DFT results

Hf₂Ta₃Nb₂C₇ in I4mm, substitutional N impurity at the C site (N_C) (site 6 of 7), 7.14% N by DFT-PBEsol → density of states within about 0.4 eV of the Fermi energy 0.299 states/eV per atom
Y₄RuPt₃ in P4/mmm, neutral Pt monovacancy (V_Pt) (site 2 of 2), 32-atom cell by vdW-DF2 → density of states within about 0.4 eV of the Fermi energy 0.514 states/eV per atom
TaWMo₂ in P4/mmm, neutral Mo monovacancy (V_Mo), 32-atom cell by DFT-HSE06 → density of states within about 0.4 eV of the Fermi energy 0.477 states/eV per atom
rock-salt ZrC in Fm-3m, Mo substituting for Zr, 1 in 16 by DFT-HSE06 → density of states within about 0.4 eV of the Fermi energy 0.164 states/eV per atom
Cd3SnSe4 in P4/mmm, neutral Se vacancy (next to 2 Cd and 4 Sn), 32-atom cell by v2-sregTM → density of states within about 0.4 eV of the Fermi energy 0.150 states/eV per atom
1T-NbS₂ by r2SCAN+D3(BJ) → density of states within about 0.4 eV of the Fermi energy 0.531 states/eV per atom
Ta8W in I4/mmm, neutral O interstitial, 27-atom cell by DFT-HSE06 → density of states within about 0.4 eV of the Fermi energy 0.783 states/eV per atom
CrCo₂Ga Heusler alloy, substitutional Ge impurity at the Ga site (Ge_Ga), 1 in 8 by DFT-r2SCAN (remark: doubtful: the average over energy may be far from the value at the Fermi level itself, and can even change the other way) → density of states within about 0.4 eV of the Fermi energy 0.736 states/eV per atom
Pt₂Ge in P31m by BEEF-vdW → density of states within about 0.4 eV of the Fermi energy 0.266 states/eV per atom
Mn₂Sn₃O₈ in C2/m by WC → density of states within about 0.4 eV of the Fermi energy 0.063 states/eV per atom, electron spin polarization in an energy window around EF 95.72 %, largest atomic spin magnetic moment 4.604 Bohr magnetons
L21 CeCu₂In by DFT-PBEsol → density of states within about 0.4 eV of the Fermi energy 2.056 states/eV per atom, electron spin polarization in an energy window around EF 12.29 %, largest atomic spin magnetic moment 0.122 Bohr magnetons [measured: ordered moment = 0.4 μB (single crystal, for Ce, neutron scattering)]
Mo6PtGa in Pm-3 by WC (remark: doubtful: the average over energy may be far from the value at the Fermi level itself, and can even change the other way) → density of states within about 0.4 eV of the Fermi energy 0.702 states/eV per atom
Rb₂KAs in Cmcm by DFT-PBEsol → density of states within about 0.4 eV of the Fermi energy 0.789 states/eV per atom
YZrN₂ in P4/mmm by SCAN+rVV10 → density of states within about 0.4 eV of the Fermi energy 0.230 states/eV per atom
HfNb2CN2 in I4mm by BEEF-vdW → density of states within about 0.4 eV of the Fermi energy 0.300 states/eV per atom
δ-Pd₂Al₃ by HSE12 → density of states within about 0.4 eV of the Fermi energy 0.182 states/eV per atom
Ru₂Al₃ in I4/mmm by DFT-PBEsol → density of states within about 0.4 eV of the Fermi energy 0.354 states/eV per atom
Ca₆Ta₆W₂N₁₅Cl in R3m by r2SCAN+SOC → density of states within about 0.4 eV of the Fermi energy 0.374 states/eV per atom
Ti₈C₃N₂ in C2/m by r2SCAN+rVV10 → density of states within about 0.4 eV of the Fermi energy 0.460 states/eV per atom
PtPd2Cu9 in P4/mmm by DFT-HSE06 → density of states within about 0.4 eV of the Fermi energy 0.244 states/eV per atom
Ti₂Ir₂Co₂ZnIn in P4̄m2 by DFT-PBEsol → density of states within about 0.4 eV of the Fermi energy 0.498 states/eV per atom, electron spin polarization in an energy window around EF 33.54 %, largest atomic spin magnetic moment 0.610 Bohr magnetons
HfZr₃TiN₅ in I4mm, substitutional F impurity at the N site (F_N) (next to 4 Hf and 2 Zr), 1 in 25 by BEEF-vdW → density of states within about 0.4 eV of the Fermi energy 0.396 states/eV per atom
Ag15InSn4 in P4/mmm, neutral In interstitial, 40-atom cell by DFT-r2SCAN → density of states within about 0.4 eV of the Fermi energy 0.307 states/eV per atom
Nb₂C in P3̄m1, substitutional Ga impurity at the Nb site (Ga_Nb), 1 in 18 by BLYP → density of states within about 0.4 eV of the Fermi energy 0.495 states/eV per atom
Sn₄BiTe₅ in R3̄m, neutral Sn monovacancy (V_Sn) (site 1 of 2), 30-atom cell by DFT-HSE06 → density of states within about 0.4 eV of the Fermi energy 0.262 states/eV per atom
Rh₃CuGa₄ in C2/m, substitutional Ir impurity at the Rh site (Ir_Rh) (12-fold site), 1 in 12 by DFT-HSE06 → density of states within about 0.4 eV of the Fermi energy 0.201 states/eV per atom
AgCu₅P in P4/mmm, substitutional Te impurity at the P site (Te_P), 1 in 4 by HSE12s → density of states within about 0.4 eV of the Fermi energy 0.173 states/eV per atom
Ca₃Cu₇Ga₂ in C2/m, substitutional Ge impurity at the Ga site (Ge_Ga), 1 in 6 by DFT-PBEsol → density of states within about 0.4 eV of the Fermi energy 0.468 states/eV per atom
Ba₂Au₄In₃Sb in C222 by HSEsol → density of states within about 0.4 eV of the Fermi energy 0.447 states/eV per atom
Ba₂AlTe₄ in P2₁/m, substitutional I impurity at the Te site (I_Te) (site 1 of 3), 1 in 16 by DFT (LDA) (remark: doubtful) → density of states within about 0.4 eV of the Fermi energy 0.123 states/eV per atom
NiSi₂ in Fm3̄m, substitutional Ag impurity at the Si site (Ag_Si), 1 in 16 by DFT-HSE06 → density of states within about 0.4 eV of the Fermi energy 0.167 states/eV per atom
ZrPt₅Sb in P4/mmm by HISS → density of states within about 0.4 eV of the Fermi energy 0.342 states/eV per atom